Computed values

[HSE06+D3] Tl3AsS4 fangite: unit-cell parameter a = 8.790 Å, unit-cell parameter b = 10.656 Å, length of lattice vector c = 9.026 Å; vs experiment: a = 8.894, b = 10.855, c = 9.079 Å (diffraction, on the paper's own axes)
[HSEsol] W3Eu2O12 [C2/c]: spin moment per Eu atom = 5.89 Bohr magnetons
[HSE06+D3] rock salt CaO: single-crystal elastic constant C33 = 256 GPa, single-crystal elastic constant C44 = 81.3 GPa, single-crystal elastic constant C66 = 81.3 GPa; vs experiment: C44 = 80.6 GPa (lime, single crystal, 298 K)
[revPBE+D3] tetragonal PdS: E_form = -0.40 eV per atom; vs experiment: formation enthalpy = -18 kcal/mol (298 K)
[PBE0] pyrochlore Ti2Y2O7: theoretical direct band gap = 5.30 eV
[revPBE] helvine (Mn4Be3Si3O12S): E_form = -2.15 eV per atom
[HSE06 hybrid DFT] CaC2-type LaC2: E_form = -0.22 eV per atom; vs experiment: formation enthalpy = -17 kcal/mol, or -0.246 eV/atom (298 K)
[revPBE+D3] α-KNO3 [Pnma] (remark: of the electrons alone, at long wavelengths): index of refraction (n) = 1.43, birefringence δ = 0.167; vs experiment: refractive index = 1.335 (at 589 nm, lower of two listed indices), size of the birefringence = 0.172 (niter, single crystal, at 589 nm)
[HSE06, corrected for spin-orbit coupling] double perovskite WCa3O6: theoretical bandgap energy = 4.70 eV; vs experiment: band gap = 3.6 eV (powder, diffuse reflectance)
[G₀W₀@r2SCAN] In2MgS4 [Imma], at the r2SCAN geometry: theoretical direct band gap = 2.37 eV
[BLYP] V3BiPb3O12 [Cc]: cell volume per atom = 18.4 A^3/atom
[r2SCAN+rVV10] cubic VO (remark: in its own antiferromagnetic order): magnetic moment = 0.00 μ_B/atom
[r2SCANh] orthorhombic Sb2Se3 [Pnma]: cell volume per atom = 29.4 A^3/atom; vs experiment: volume = 26.92 Å³/atom (diffraction)
[r2SCANh] monoclinic CuO [C2/c] (remark: it relaxed far from the starting structure; in its own antiferromagnetic order): magnetic moment = 0.00 μ_B/atom
[r2SCAN meta-GGA] InBiBa2S5 [Cmc21]: unit-cell parameter a = 4.187 Å, unit-cell parameter b = 18.470 Å, length of lattice vector c = 12.921 Å; vs experiment: a = 4.253, b = 18.252, c = 12.685 Å (293 K, diffraction, on the paper's own axes)
[DFT (PBEsol)] Ca3Cr2Si3O12 [Ia-3d]: shear modulus (isotropic average) = 88.5 GPa, Young's modulus of a randomly oriented polycrystal = 223 GPa, isotropic transverse contraction ratio = 0.261, single-crystal elastic constant C11 = 294 GPa, single-crystal elastic constant C12 = 86.2 GPa, single-crystal elastic constant C13 = 86.2 GPa; vs experiment: shear modulus = 92 GPa (uvarovite garnet), C11 = 304 GPa (uvarovite, garnet, single crystal, 298 K), C12 = 91 GPa (uvarovite, garnet, single crystal, 298 K)